DFT-HSE06 run on Ga2 In1 O6 Sc1 (P-3m1, trigonal), biaxial ε∥ = -2%, (10-10) plane finished: theoretical smallest direct gap = 4.142 eV
PBE0@PBE run on I2 Nb1 S1 Se1, ultrathin sheet finished: electron affinity = 2.94 eV
DFT-PBEsol run on Mg3P2 (P-3m1) finished: density = 2.330 g/cm³, mean distance to the nearest neighbour = 2.579 Å, lattice constant a = 4.137 Å, lattice constant c = 6.485 Å, mean distance from the P site to its 7 nearest neighbours = 2.672 Å; vs experiment: Mg3P2 (Ia-3): density = 2.055 g/cm³
rev-vdW-DF2 run on Mo4S5SeTe2 (P3m1), at 2 GPa finished: density of states within about 0.4 eV of the Fermi level = 0.103 states/eV per atom
GFN1-xTB (tight binding) run on GeSi11 (Pmm2), +3% uniaxial strain along [010], other dimensions held finished: hole mass (harmonic mean over directions) = 0.300 m_e, energy relative to the unstrained cell = 8.757 meV/atom, uniaxial stress, positive in tension = 4.055 GPa
DFT-PBEsol run on TiGaSb (Fdd2) finished: volume = 18.0 Å³ per atom
LAK run on Al1 Na1 Pb1 (P4/nmm, tetragonal) (remark: doubtful) finished: density of states within about 0.2 eV of the Fermi level = 0.178 states/eV per atom
GW (G0W0 from PBE) run on O4 Ta1 Y1 (P-4m2, tetragonal) finished: theoretical band gap = 3.81 eV; vs experiment: O4 Ta1 Y1 (P2/c): optical gap = 5.1 eV (at an unstated temperature, from absorption and luminescence, on a powder)
r²SCAN+rVV10 run on SnSSe (P-3m1), +1.5% biaxial strain in the (0001) plane finished: theoretical band gap = 0.86 eV; vs experiment: SnSSe (alloy, P-3m1): band gap = 1.59 eV (nanostructure, diffuse reflectance)
B3LYP run on H3 La1 O3 (P63, hexagonal) finished: theoretical smallest direct gap = 6.191 eV
DFT-PBEsol run on C2 Mo1 (P6222, hexagonal) finished: density = 7.762 g/cm³, mean distance to the nearest neighbour = 2.124 Å, lattice constant a = 4.054 Å, lattice constant c = 5.410 Å, mean distance from the C site to its 10 nearest neighbours = 2.261 Å
DFT-r2SCAN run on S1 Sb1 Th1 (P4/nmm, tetragonal), constrained to the ThSbSe lattice finished: mean distance to the nearest neighbour = 2.954 Å, mean distance from the S site to its 5 nearest neighbours = 3.070 Å
SevenNet-l3i5 (machine-learned potential) run on Pb6 Se1 Te5 (P-3m1, trigonal), -1% [11-20] uniaxial strain finished: energy relative to the unstrained cell = 0.438 meV/atom, uniaxial stress, positive in tension = -0.406 GPa
DFT-PBEsol run on ordered Mg0.5Zn0.5WO4 (P2, monoclinic) finished: formation energy = -2.24 eV per atom
DFT-PBEsol run on 4H-SiC (P63mc), -3% uniaxial strain along [0001] finished: energy relative to the unstrained cell = 16.26 meV/atom, uniaxial stress, positive in tension = -16.77 GPa
SevenNet-0 (machine-learned potential) run on Fe1 Hf1 O6 Sr2 (Fm-3m, cubic), biaxial ε∥ = -1.6%, (001) plane finished: energy relative to the unstrained cell = -0.908 meV/atom, mean in-plane stress, positive in tension = -0.071 GPa
MACE-MPA-0 (machine-learned potential) run on Ga1 Sb1 finished: volume = 29.8 Å³ per atom
DFT-PBE run on anatase-type ZrO2, pressure: 3 GPa finished: lattice constant a = 4.015 Å, lattice constant c = 10.68 Å, density = 4.754 g/cm³, mean distance to the nearest neighbour = 2.072 Å, mean distance from the Zr site to its 6 nearest neighbours = 2.100 Å; vs experiment: ZrO2 (baddeleyite, P21/c) at ambient pressure: density = 5.85 g/cm³
DFT-PBEsol run on Nb1 Pt2 S2 Te4 (P3m1, trigonal) finished: theoretical band gap = 0.00 eV
DFT (LDA) run on NiSi (Pmmn), +2.4% biaxial strain in the (010) plane finished: lowest optical phonon at the zone centre (negative if imaginary) = 179.5 cm⁻¹
GFN1-xTB (tight binding) run on ordered W0.5Mo0.5Se2, ultrathin sheet, under an in-plane biaxial strain of -1% finished: hole mass (harmonic mean over directions) = 0.978 m_e, energy relative to the unstrained cell = 2.194 meV/atom, mean in-plane stress, positive in tension = -1.127 N/m
DFT-PBEsol run on Co2 Ru1 Si6 (P-3m1, trigonal) finished: density of states within about 0.2 eV of the Fermi level = 0.362 states/eV per atom
rSCAN run on NaMoS3 (Pm-3m), at 6 GPa finished: volume = 19.8 Å³ per atom
r²SCAN+rVV10 run on InGaSeTe (P-3m1), -1% biaxial strain in the (0001) plane finished: volume = 29.5 Å³ per atom